| Crystal | Space group | Case | Method | Remark | Theoretical energy gap [eV] | expt. |
|---|---|---|---|---|---|---|
| CsInSe2 (cesium indium selenide) | I-42d | - | r²SCANh | - | 2.4 | CsInSe2 (phase not stated): band gap 2.81 eV |
| Al2B4Ca2O11 | P-1 | start: r²SCAN | GW (G0W0 from r²SCAN) | - | 8.7 | - |
| MnCr2O6 (manganese chromium oxide) | C2/m | - | DFT (r2SCAN) | - | 0.3 | - |
| CsSnSb | Imm2 | - | hybrid DFT (HSE06) | - | 1.2 | - |
| Cs3GdI6 (cesium gadolinium iodide) | R-3m | - | DFT-PBE | - | 1.7 | - |
| Ti2CAs | P63/mmc | - | DFT (r2SCAN) | - | 0.0 | - |
| CsMgP (cesium magnesium phosphide) | P4/nmm | - | hybrid DFT (HSE06) | - | 2.1 | - |
| (H3O)K2(HSO4)(SO4)·H2O | P1 | - | DFT (r2SCAN) | - | 5.7 | - |
| Tl3ScF6 (thallium scandium fluoride) | Fm-3m | - | DD-r²SCANH with spin-orbit coupling | - | 5.1 | - |
| KSnBi intermetallic | P6_3mc | - | r²SCAN+rVV10 | - | 0.1 | - |
| ordered Hf2Ta0.5Nb1.5O9 | P1 | - | hybrid DFT (HSE06) | - | 3.8 | - |
| Rh2Sn | Pnma | - | DFT-PBE | - | 0.0 | - |
| ordered Ba0.5Ca0.5Be2N2 | P4/mcc | - | hybrid DFT (HSE06) | - | 2.8 | - |
| Eu(OH)3 (europium trihydroxide) | P6_3/m | - | r²SCAN+rVV10 | - | 0.5 | - |
| PrCd2 intermetallic | Fd-3m | - | DFT-PBE | 4f levels left out | 0.0 | - |
| GaGe2KS6 | P1 | - | hybrid DFT (HSE06) | - | 3.7 | - |
| hexagonal perovskite Ba5Nb4O15 | - | - | hybrid DFT (HSE06) | - | 4.3 | band gap 3.91 eV (powder, diffuse reflectance onset) |
| ScAl(OH)6 | P21 | - | r²SCAN+rVV10 | - | 5.8 | - |
| Mg(BF4)2 (magnesium fluoroborate) | P-3m1 | - | hybrid DFT (HSE06) | - | 10.5 | - |
| Al2BeLi4MgNa2S8 | P1 | spin-paired calculation | r²SCANh | - | 5.1 | - |
| I6Nb2Se | C2/c | - | r²SCAN+rVV10 | - | 0.7 | - |
| K3Bi2Br9 (potassium bismuth bromide) | P1 | - | hybrid DFT (HSE06) | - | 4.0 | - |
| Bi2CuI3O2 | P2_1/m | - | hybrid DFT (HSE06) | - | 0.3 | - |
| chalcopyrite-type silver iron disulfide | - | - | r²SCAN+rVV10 | - | 0.7 | AgFeS2 (I-42d): band gap 0.88 eV (nanostructure, optical measurements on nanowire ensembles) |
| CsLi2CuS2 | I4/mmm | - | hybrid DFT (HSE06) | - | 3.7 | - |
| AuCClO | Cmcm | - | HSE06+D3 | - | 3.5 | - |
| CsLi3Hg2S4 | Cmme | - | hybrid DFT (HSE06) | - | 3.3 | - |
| RbFeO2 | I-42d | - | DFT-PBE | - | 1.6 | - |
| Ba5PdInPb intermetallic | Fmmm | - | DFT (r2SCAN) | - | 0.0 | - |
| ordered Cs0.5Rb0.5VF3 | P-6m2 | - | DFT (r2SCAN) | - | 2.5 | - |
| ordered In0.2Ga0.4Al0.4Sb | C2 | - | hybrid DFT (HSE06) | - | 1.2 | - |
| SrZrN2 (strontium zirconium nitride) | R-3m | - | HSEsol | - | 1.1 | - |